orthorhombic N3W4 (Cmmm) | HSE06 | calculated VBM–CBM gap: 0.00 eV
MnAgCuAl (F-43m), +2% biaxial strain in the (001) plane | LDA | calculated VBM–CBM gap: 0.00 eV
tetragonal Co3Fe4Pt (I4/mmm) | N12 | calculated VBM–CBM gap: 0.00 eV
tetragonal ordered In0.5Al0.5BP2 (I-42m) | LDA | calculated VBM–CBM gap: 0.64 eV
perovskite lanthanum lutetium oxide, -1.2% equibiaxial strain in (100) | HSE06@PBE (remark: doubtful: a single step from semilocal orbitals may not be sound here) | calculated VBM–CBM gap: 7.44 eV [observed: LaLuO3 (Pnma): optical gap = 5.6 eV (at an unstated temperature, on a single crystal)]
monoclinic Ag2SeTe2 (C2/m), -3% equibiaxial strain in (001) | HSE06 | calculated VBM–CBM gap: 0.00 eV
monoclinic Ag2In3Sn (C2/m) | r2SCAN | calculated VBM–CBM gap: 0.00 eV
tetragonal Cd5OTe4 (I-4m2), pressure: 0.5 GPa | PBEsol | calculated VBM–CBM gap: 0.38 eV
hcp iron | MN12-SX | calculated VBM–CBM gap: 0.00 eV [observed: Fe (Im-3m): band gap = 0 eV (a metal, no gap)]
hexagonal Cu6GaPt (P-6m2) | r2SCAN-L | calculated VBM–CBM gap: 0.00 eV
B2Cl3I3 (P-6), at 1.5 GPa | B3LYP | calculated VBM–CBM gap: 3.82 eV
monoclinic Pb3SSe3Zn (Cm), using the Pb3CdSSe3 cell parameters | PBEsol | calculated VBM–CBM gap: 0.56 eV
orthorhombic Co3Fe3Mn (Fmm2), +2.4% [010] uniaxial strain | HSE06 | calculated VBM–CBM gap: 0.00 eV
rhombohedral CrMn3Te8 (R-3m) | N12-SX | calculated VBM–CBM gap: 0.00 eV
trigonal Br6HfV (P-31m), parallel spin alignment | r2SCAN+D3(BJ) | calculated VBM–CBM gap: 1.04 eV
orthorhombic Mo2Se8TaV (Pmm2) | HSE12s | calculated VBM–CBM gap: 0.00 eV